DFT results

1. Zr2CN (R-3m, rhombohedral): r2SCAN meta-GGA volume 12.6 Å^3/atom
2. Ti2Ba3O7 (Fmm2, orthorhombic): r2SCAN meta-GGA volume 14.4 Å^3/atom
3. zinc-blende HgSe, biaxial ε∥ = -2.4%, (111) plane: r2SCAN meta-GGA volume 28.8 Å^3/atom; vs observed: unstrained HgSe (F-43m): volume = 28.15 Å³/atom (diffraction)
4. NiSr2TeO6 (I4/m, tetragonal): PET-OMat-S (machine-learned potential) (remark: not the ground state) volume 12.8 Å^3/atom; vs observed: NiSr2TeO6 (C2/m): volume = 12.33 Å³/atom (diffraction)
5. InGa2N3 (I-4m2), +1% uniaxial strain along [001]: GFN1-xTB (tight binding) volume 14.2 Å^3/atom
6. ringwoodite (Mg2SiO4): DFT (PBE) volume 9.6 Å^3/atom; vs observed: volume = 9.36 Å³/atom (diffraction)
7. Nb4As2O (P-6m2, hexagonal): DFT (PBEsol) volume 16.4 Å^3/atom
8. cubic NaTaO3 (Pm-3m), +1% biaxial strain in the (001) plane: SevenNet-0 (machine-learned potential) volume 12.8 Å^3/atom; vs observed: unstrained NaTaO3 (Pm-3m): volume = 12.15 Å³/atom (diffraction)
9. PdRuMn6N2 (P4/mmm, tetragonal): DFT (PBE) (remark: doubtful) volume 11.7 Å^3/atom
10. ordered Mg0.25Zn0.25Cd0.5O (Cmc21, orthorhombic): r2SCAN meta-GGA volume 14.0 Å^3/atom
11. Mo2Hf2CN3 (R-3m, rhombohedral): PET-MAD-S 1.6 (machine-learned potential) volume 11.2 Å^3/atom
12. SiGe (Cm), -1.6% biaxial strain in the (010) plane: r2SCAN meta-GGA volume 20.9 Å^3/atom
13. ordered W0.25Mo0.75S2 (Pmm2, orthorhombic), biaxial ε∥ = +1%, (010) plane: GFN1-xTB (tight binding) (remark: doubtful: it relaxed to a cell whose proportions differ from the given one's by over 8%) volume 17.9 Å^3/atom
14. InSc2N3 (C2/m, monoclinic), ordered C2/m structure with 50% unlike-atom pairs: DFT (PBE) volume 12.1 Å^3/atom
15. MnFeNi6 (P4/mmm), +0.5% biaxial strain in the (100) plane: MEAM (force field) volume 11.3 Å^3/atom
16. HfLi8O6 (R-3, rhombohedral), biaxial ε∥ = +3%, (0001) plane: DFT (PBEsol) volume 9.1 Å^3/atom
17. TaVO4 (I41md): PET-OMat-S (machine-learned potential) volume 11.5 Å^3/atom
18. ordered Cd0.25Zn0.75Te (P3m1, trigonal), biaxial ε∥ = -1.2%, (0001) plane: CHGNet 0.3.0 (machine-learned potential) volume 30.8 Å^3/atom
19. wurtzite InSb (P63mc), +1.5% uniaxial strain along [1-100]: DFT (PBEsol) volume 34.9 Å^3/atom; vs observed: unstrained InSb (F-43m): volume = 33.98 Å³/atom (diffraction)
20. BaCuTeF (P4/nmm): r2SCAN+D3(BJ) volume 22.6 Å^3/atom
21. MoZrHf2N4 (P3m1, trigonal), at 5 GPa: DFT (PBEsol) volume 11.2 Å^3/atom
22. CoPt2NiSi4 (Pm): MACE-MPA-0 (machine-learned potential) volume 13.6 Å^3/atom
23. ordered Sc0.75Al0.25N (Pmmm, orthorhombic): rev-vdW-DF2 volume 10.7 Å^3/atom
24. Mg3Cd2Zn3O8 (P3m1), -1.5% uniaxial strain along [1-100]: DFT (PBE) volume 13.3 Å^3/atom